Within PBE+D3(BJ), WMoS4 (space group P-6m2, hexagonal) (-2% biaxial strain in the (0001) plane) is found to have an energy relative to the unstrained cell of 13.63 meV/atom and a mean in-plane stress, positive in tension of -6.325 GPa.
LiC (space group Immm, orthorhombic) (+4.5% biaxial strain in the (001) plane) was studied in SCAN, where its volume equals 12.5 Å³ per atom. As measured, unstrained LiC (Immm) has a volume of 11.99 Å³/atom (diffraction).
Within DFT-PBE, Sc4InN5 (space group C2/m) is found to have a mean electron effective mass of 0.42 electron masses.
RuMoN2 (space group P-3m1) was studied in rSCAN, where its density of states within about 0.2 eV of the Fermi level equals 0.794 states/eV per atom and its mean Fermi velocity equals 3.762 10⁵ m/s.
Within DFT-r2SCAN, a sheet of InGaSSe (remark: doubtful) is found to have an electron affinity of 3.70 eV.
Within DFT-r2SCAN, VTiSi (space group F-43m) is found to have a net magnetic moment of 1.45 μB per atom.
BaSnHf2O6 (space group P4/mmm) was studied in DFT-PBEsol, where its elastic constant C33 equals 353.8 GPa, its elastic constant C44 equals 72.69 GPa, its Poisson's ratio (Hill average) equals 0.275, its longitudinal speed of sound in a polycrystal equals 6.004 km/s, its transverse speed of sound in a polycrystal equals 3.344 km/s and its elastic Debye temperature equals 459.5 K.
Within PET-OMat-S (machine-learned potential), Mg2CdZn3O6 (space group R3) (-1.2% uniaxial strain along [0001]) is found to have a volume of 13.0 Å³ per atom.
WO3 (space group P-42_1m, tetragonal) was studied in PET-OMat-S (machine-learned potential), where its volume equals 14.3 Å³ per atom. In the lab, WO3 (P21/c) shows a volume of 13.22 Å³/atom (diffraction).
Within DFT-PBEsol, Na2H2OS (space group Pm, monoclinic) is found to have a lattice constant a of 3.595 Å, a lattice constant b of 3.919 Å, a lattice constant c of 6.025 Å, a density of 1.904 g/cm³, a mean distance to the nearest neighbour of 1.550 Å and a β of the conventional cell of 99.22 °.
Within PBE0@PBE, rutile SnO2 (space group P42/mnm) is found to have a theoretical band gap of 3.05 eV. Experiment gives it a band gap of 3.3 eV (powder, diffuse-reflectance absorption edge).
Within SevenNet-l3i5 (machine-learned potential), ScZnInO4 (space group R3m, rhombohedral) (+1% biaxial strain in the (0001) plane) is found to have an energy relative to the unstrained cell of 2.245 meV/atom and a mean in-plane stress, positive in tension of 2.699 GPa.